Simulation summary

ZrNbB4 in #191 / DFT-r2SCAN / ρ: 6.47 g/cc / energy relative to competing phases: -5 meV atom⁻¹ / atomization energy per atom: 7.06 eV atom⁻¹ / density of states at the Fermi level: 0.23 per eV per atom
NaYCu2P2 in #164 / DFT-r2SCAN / ΔH_f: -0.85 eV atom⁻¹
NaInS2 in I-42d / r2SCAN, at 300 K with vibrations / V(300 K) from r2SCAN with phonon contributions: 26.49 Å3/atom; vs experiment: NaInS2 (R-3m): volume = 20.76 Å³/atom (diffraction)
YInSe2 in #166, gap: HSE06, wavelength: 589, thickness: 500 / r2SCAN with independent particles and HSE06's gap, where absorption reaches 1 per μm (remark: by direct transitions alone, 1.02 eV above the indirect gap) / E(α = 1 μm⁻¹): 2.27 eV